HSE06 hybrid DFT gives zinc-blende InAs a cell parameter a of 6.109 Å. As measured, InAs (F-43m) has a = 6.04 Å (cubic).
HSE06 hybrid DFT predicts that AgBiP$_{2}$S$_{6}$ (space group P$\bar{1}$) (remark: it relaxed far from the starting structure) has a cell parameter a of 6.469 Å, a cell parameter along the b axis of 7.575 Å, a lattice parameter c of 9.984 Å, a lattice angle α of 96.05 °, a lattice parameter β of 89.43 ° and a unit-cell parameter γ of 96.98 °. Experimentally, it has a = 6.383, b = 7.144, c = 9.537 Å (single crystal, 298 K, single-crystal X-ray diffraction, on the paper's own axes).
AM05 gives EuTiO$_{3}$ (space group Pm$\bar{3}$m) a cell parameter a of 3.881 Å. Experiment gives it a = 3.905 Å (cubic perovskite).
r2SCAN meta-GGA predicts that skutterudite LaRu$_{4}$Sb$_{12}$ has a cell parameter a of 9.337 Å. Experiment gives it a = 9.27 Å (X-ray diffraction).
AM05 predicts that anglesite (PbSO$_{4}$) (space group Pnma) has a cell parameter a of 8.492 Å, a cell parameter along the b axis of 5.457 Å and a lattice parameter c of 7.058 Å. In the lab, PbSO4 (Pnma) shows a = 8.48 Å (synchrotron powder XRD, on the paper's own axes).
RPBE predicts that BiCdO$_{2}$Cl (space group P2$_{1}$/m) (remark: it relaxed far from the starting structure) has a cell parameter a of 6.831 Å, a cell parameter along the b axis of 4.315 Å, a lattice parameter c of 7.763 Å and a lattice parameter β of 89.72 °. Experiment gives BiCdO2Cl (P21/m) a = 7.588, b = 4.14, c = 6.059 Å (293 K, powder X-ray diffraction, on the paper's own axes).
r²SCANh gives Nd$_{3}$Ni$_{13}$B$_{2}$ (space group P6/mmm) a cell parameter a of 5.018 Å and a lattice parameter c of 10.780 Å. Measurements on it find a = 5.026, c = 10.959 Å (298 K).
revPBE+D3 gives SrCu$_{2}$O$_{2}$ (space group I4$_{1}$/amd) a cell parameter a of 5.401 Å and a lattice parameter c of 9.868 Å. As measured, SrCu2O2 (I41/amd) has a = 5.48, c = 9.82 Å.
optB86b-vdW predicts that Heusler Ni2HfAl (space group Fm-3m) has a cell parameter a of 6.052 Å. In experiments on it, a = 6.081 Å (Cu2MnAl type).
B3LYP predicts that NaYTe$_{4}$O$_{10}$ (space group P4$_{2}$/nbc) has a cell parameter a of 9.111 Å and a lattice parameter c of 13.706 Å. In the lab, it shows a = 8.934, c = 13.485 Å (298 K, diffraction).
SCAN gives Th3P4-type Nd$_{3}$Te$_{4}$ a cell parameter a of 9.524 Å. Experimentally, it has a = 9.43 Å (Th3P4 type).
r²SCANh gives NiCO3 (space group R-3c) a cell parameter a of 4.585 Å and a lattice parameter c of 14.659 Å. Experimentally, it has a = 4.598, c = 14.723 Å (calcite type, 299 K, X-ray diffraction).
GGA-PBE gives RbAuI$_{3}$ (space group C2/m) a cell parameter a of 13.524 Å, a cell parameter along the b axis of 8.078 Å, a lattice parameter c of 9.052 Å and a lattice parameter β of 115.66 °. When it is measured, a = 13.447, b = 7.873, c = 8.767 Å (single crystal, 200 K, single-crystal X-ray diffraction, on the paper's own axes).
r²SCAN+D4 gives CsNO$_{3}$-II a cell parameter a of 10.823 Å and a lattice parameter c of 7.668 Å. In experiments on CsNO3 (P31), a = 10.95, c = 7.8 Å (diffraction).
PBE0 gives BaDy$_{2}$CuO$_{5}$ (space group Pnma) a cell parameter a of 12.140 Å, a cell parameter along the b axis of 5.649 Å and a lattice parameter c of 7.152 Å. Measurements on it find a = 12.206, b = 5.673, c = 7.136 Å (diffraction, on the paper's own axes).
PBE+D3 gives natrotantite (Na$_{2}$Ta$_{4}$O$_{11}$) a cell parameter a of 6.227 Å and a lattice parameter c of 36.780 Å. As measured, it has a = 6.209, c = 36.619 Å (diffraction).